First-principles data

crystal & symmetry & case & method & remark & result & experimental value \\
\hline
TiRh8 & I4/mmm & - & PET-OMAD-S (machine-learned potential) & - & lowest optical phonon at the zone centre (negative if imaginary) 141.7 cm⁻¹ & - \\
orthorhombic ordered PbS$_{0.75}$Se$_{0.25}$ & Pmmn, #59 & - & MS0 & - & computed smallest direct gap 0.599 eV & - \\
rhombohedral MnFe$_3$Co$_3$ & R3m, #160 & - & DFT-PBEsol & - & magnetic moment 1.16 μB/atom & - \\
Sc2S3 & C2/c & (010) surface, 10.8 Å film & DFT-HSE06 & - & computed band gap 2.70 eV & bulk Sc2S3 (Fddd): band gap 2.53 eV (powder, diffuse reflection spectroscopy) \\
zinc-blende BePo & - & - & DFT-HSE06 & - & shear modulus (Hill average) 35.74 GPa; Young's modulus (Hill average) 87.28 GPa; elastic constant C11 87.09 GPa; elastic constant C12 34.67 GPa; elastic constant C44 43.99 GPa; Poisson's ratio (Hill average) 0.221 & - \\
Mg2CdHgSe4 & I-42m & - & DD-r2SCANH & - & computed widest gap near the Fermi level 2.416 eV; computed gap between filled and empty levels 2.416 eV & - \\
trigonal K$_2$GeF$_6$ & - & neutral oxygen at an interstitial site, 27-atom cell, from the pure elements & DFT (LDA) & doubtful: it includes the strain energy of another functional's geometry & formation energy 2.10 eV & - \\
SrScHfPt$_2$ & - & (100) slab, about 9 Å thick, with Ni for the outermost Pt & DFT-r2SCAN & - & computed band gap 0.00 eV & - \\